When ZnGeN2 in P-4m2 is calculated with QSGW with the vertex, the fundamental gap from vertex-corrected quasiparticle self-consistent GW is 3.08 eV and the smallest direct gap in vertex-corrected quasiparticle self-consistent GW is 3.08 eV. In experiments on ZnGeN2 (Pna21), the band gap is 3.2 eV (powder, diffuse reflectance at room temperature) and the band gap is 3.3 eV (approximate value). When the rhombohedral AlBiO<sub>3</sub> (0001) surface is calculated with DFT-r2SCAN, the surface energy σ is 1.14 J/m2.